## NbWC$_2$ (P-6m2, No. 187)
WC results
mean density of states in a window of roughly ±0.2 eV centred on E$_F$: 0.436 states/eV per atom

## TiNbB (P3m1), on the lattice of TiNbC
r²SCAN results
mean density of states in a window of roughly ±0.2 eV centred on E$_F$: 0.637 states/eV per atom
mean carrier speed at the Fermi energy: 2.894 10⁵ m/s
unscreened plasma energy averaged over polarisation directions: 3.509 eV
basal-plane Drude plasma energy ħω_p: 4.028 eV
bulk resistivity × MFP, directional mean: 13.43 10⁻¹⁶ Ω m²
basal-plane resistivity scaling figure of merit (ρ$_{0λ}$): 10.39 10⁻¹⁶ Ω m²

## HfSiC$_2$ (R3m, No. 160)
optB88-vdW results
remark: doubtful: the cell is unstable against strain in DFT
stiffness matrix element C44: 6.74 GPa
ν$_{VRH}$: 0.385

## AlB$_3$N$_4$ (Cm, No. 8)
PET-OMAD-S (machine-learned potential) results
longitudinal sound velocity v$_l$ (polycrystalline): 13.07 km/s
transverse wave speed c$_T$ in a polycrystalline solid: 7.890 km/s
Debye characteristic temperature from elastic data: 1357 K

## Zr$_2$Ni (I4/mcm, No. 140), +2.4% uniaxial strain along [100]
LDA results
volume per atom: 17.3 Å3/atom
measured: unstrained Zr2Ni (I4/mcm): volume = 18.32 Å³/atom (diffraction)

## zincite (ZnO), +1.5% biaxial strain in the (0001) plane
r²SCAN results
average electron effective mass: 0.19 mₑ
measured: unstrained ZnO (wurtzite, P63mc): electron mass = 0.23 m_e (band mass, high-frequency limit, cyclotron resonance)

## rhombohedral AlF$_3$
BLYP results
calculated band gap E$_g$: 7.28 eV
measured: band gap = 11.0 eV (approximate value)

## D022 TaAl$_3$, at 9 GPa
PBE results
volume per atom: 15.0 Å3/atom
measured: TaAl3 (I4/mmm) at ambient pressure: volume = 15.75 Å³/atom (293 K, diffraction)

## PdMg (P4/mmm, No. 123)
SevenNet-0 (machine-learned potential) results
remark: doubtful: it relaxed to a cell whose proportions differ from the given one's by over 8%
B$_0$: 93 GPa

## Li$_2$PtAl (F-43m, No. 216)
PBEsol results
unit-cell parameter a: 5.993 angstrom
theoretical density: 7.280 g/cm3
mean nearest-neighbor separation: 2.595 angstrom
measured: a = 5.996 Å (diffraction)

## C15 TaV2 (Fd-3m)
PBE results
mean density of states in a window of roughly ±0.2 eV centred on E$_F$: 1.349 states/eV per atom

## LaCuAs$_2$ (P4/nmm, No. 129)
PET-OMAD-S (machine-learned potential) results
remark: without LO-TO splitting
highest optical phonon frequency at Γ: 200 1/cm